{"compound": "Ga2Te3", "space_group": "Cc, no. 9", "method": "DFT (LDA)", "average volume per atom [A^3/atom]": 29.5}
{"compound": "HgSnAsBi", "space_group": "R3m, no. 160", "system": "under an applied pressure of 4 GPa", "method": "DFT-PBE", "average volume per atom [A^3/atom]": 32.3}
{"compound": "beta-GaS", "space_group": "P63/mmc", "system": "started as P63/mmc", "experiment": "volume = 21.57 Å³/atom (diffraction)", "method": "PBE+D4", "average volume per atom [A^3/atom]": 21.2}
{"compound": "Ba3Zr2O7", "space_group": "I4/mmm", "method": "optB88-vdW", "average volume per atom [A^3/atom]": 16.5}
{"compound": "W2O3Se3", "space_group": "Cmm2, no. 35", "system": "under an applied pressure of 4 GPa", "method": "DFT-PBEsol", "average volume per atom [A^3/atom]": 20.8}
{"compound": "AlB7P8", "space_group": "Pmm2", "system": "at 1 GPa", "method": "GFN1-xTB (tight binding)", "average volume per atom [A^3/atom]": 16.1}
{"compound": "fcc Au", "experiment": "volume = 16.88 Å³/atom (293 K, diffraction)", "method": "DFT-PBEsol", "average volume per atom [A^3/atom]": 17.3}
{"compound": "ordered Sn0.5Ge0.5S", "space_group": "Cc, no. 9", "method": "rev-vdW-DF2", "average volume per atom [A^3/atom]": 22.9}
{"compound": "PbGeO2", "space_group": "P4/nmm, no. 129", "method": "rev-vdW-DF2", "average volume per atom [A^3/atom]": 17.6}
{"compound": "ordered W0.5Mo0.5O3", "space_group": "P21, no. 4", "method": "DFT-PBEsol", "average volume per atom [A^3/atom]": 13.9}
{"compound": "Ge6SSe3Te2", "space_group": "C2/m, no. 12", "method": "DFT-PBEsol", "average volume per atom [A^3/atom]": 22.4}
{"compound": "Ag3Cu2NiSn2", "space_group": "Pmm2, no. 25", "system": "(001) biaxial strain, ε = -0.75%", "method": "DFT (r2SCAN)", "average volume per atom [A^3/atom]": 16.2}
{"compound": "ordered Ge0.5Si0.5O2", "space_group": "P21, no. 4", "system": "under an applied pressure of 2 GPa", "method": "CHGNet 0.3.0 (machine-learned potential)", "average volume per atom [A^3/atom]": 14.8}
{"compound": "AgAu4Sb", "space_group": "P-6m2, no. 187", "method": "BLYP", "average volume per atom [A^3/atom]": 21.1}
{"compound": "AlBNSb", "space_group": "Cm, no. 8", "system": "uniaxial strain ε = -0.75% along [010]", "method": "DFT-PBEsol", "average volume per atom [A^3/atom]": 15.5}
{"compound": "double perovskite Cs2AgInBr6", "space_group": "Fm-3m", "method": "DFT-PBEsol", "average volume per atom [A^3/atom]": 32.5}
{"compound": "Ge2Sb2Te5", "space_group": "P1", "method": "DFT-PBE", "average volume per atom [A^3/atom]": 32.1}
{"compound": "AlB5P6", "space_group": "Cm, no. 8", "method": "DFT-PBE", "average volume per atom [A^3/atom]": 13.1}
{"compound": "purple plague (AuAl2)", "space_group": "Fm-3m, no. 225", "system": "uniaxial strain ε = -0.5% along [111]", "experiment": "unstrained AuAl2 (Fm-3m): volume = 18.00 Å³/atom (diffraction)", "method": "LAK", "average volume per atom [A^3/atom]": 18.3}
{"compound": "19H-SiC", "system": "(10-10) biaxial strain, ε = -1%", "experiment": "unstrained SiC (P3m1): volume = 10.34 Å³/atom (diffraction)", "method": "DFT-PBE", "average volume per atom [A^3/atom]": 10.4}
{"compound": "HAuO2", "space_group": "Pmn21, no. 31", "method": "PET-MAD-S 1.6 (machine-learned potential)", "remark": "doubtful: the cell's symmetry or starting geometry may have kept it from a lower structure", "average volume per atom [A^3/atom]": 10.1}
{"compound": "MoPt2-type VPt2", "space_group": "Immm", "system": "-1.2% biaxial strain in the (100) plane", "experiment": "unstrained VPt2 (Immm): volume = 14.39 Å³/atom (diffraction)", "method": "PET-OMat-S (machine-learned potential)", "average volume per atom [A^3/atom]": 14.5}
{"compound": "Ti4NiCu3Al4", "space_group": "Pm, no. 6", "method": "PET-OMat-S (machine-learned potential)", "average volume per atom [A^3/atom]": 14.5}
{"compound": "ordered Ta0.25Nb0.75Bi", "space_group": "Pmm2, no. 25", "system": "under an applied pressure of 3 GPa", "method": "PET-MAD-S 1.6+D3(BJ) (machine-learned potential)", "average volume per atom [A^3/atom]": 22.1}
{"compound": "NbW2MoSe8", "space_group": "Pmm2, no. 25", "system": "uniaxial strain ε = -3.6% along [001]", "method": "PBE+D3(BJ)", "average volume per atom [A^3/atom]": 19.6}
{"compound": "InAlNSb", "space_group": "R3m", "system": "+2% biaxial strain in the (0001) plane", "method": "DFT (LDA)", "average volume per atom [A^3/atom]": 21.4}
{"compound": "Al3Ta3N8", "space_group": "Pm", "system": "+1.5% biaxial strain in the (001) plane", "method": "MACE-MPA-0 (machine-learned potential)", "average volume per atom [A^3/atom]": 13.5}
{"compound": "ZB GaAs", "system": "under an applied pressure of 4 GPa", "experiment": "GaAs (F-43m) at ambient pressure: volume = 22.59 Å³/atom (diffraction)", "method": "DFT-PBEsol", "average volume per atom [A^3/atom]": 22.0}
{"compound": "V7Cr3Si6", "space_group": "P-62m, no. 189", "method": "DFT-PBE", "average volume per atom [A^3/atom]": 13.0}
{"compound": "SnSiGe8C2", "space_group": "Cm", "system": "+1.6% biaxial strain in the (010) plane", "method": "GFN1-xTB (tight binding)", "average volume per atom [A^3/atom]": 20.4}
{"compound": "Ag", "space_group": "Fm-3m", "experiment": "volume = 16.87 Å³/atom (diffraction)", "method": "DFT (r2SCAN)", "average volume per atom [A^3/atom]": 17.4}
{"compound": "Ca3Hg2", "space_group": "P4/mbm", "method": "DFT-PBE", "average volume per atom [A^3/atom]": 30.9}